First-principles data

## SrMg6Ag6 (Immm)
r2SCAN meta-GGA results
volume per atom: 20.6 Å³ per atom

## CoTi₆Sb₂ (P-62m)
r2SCAN meta-GGA results
volume per atom: 17.4 Å³ per atom

## AgSbF6 (P42/mcm)
r2SCAN meta-GGA results
volume per atom: 14.6 Å³ per atom
experiment: AgSbF6 (Ia-3): volume 14.93 Å³/atom (diffraction)

## RhCu2 (P-3m1)
r2SCAN meta-GGA results
volume per atom: 12.4 Å³ per atom

## V₅Sb (Cmmm)
r2SCAN meta-GGA results
volume per atom: 14.5 Å³ per atom

## AlNi₆Nb (P4/mmm)
r2SCAN meta-GGA results
volume per atom: 11.5 Å³ per atom

## SnInY₂ (P4/mmm)
r2SCAN meta-GGA results
volume per atom: 26.4 Å³ per atom

## Ga₂Cu₃La₃ (Cmcm)
r2SCAN meta-GGA results
volume per atom: 22.4 Å³ per atom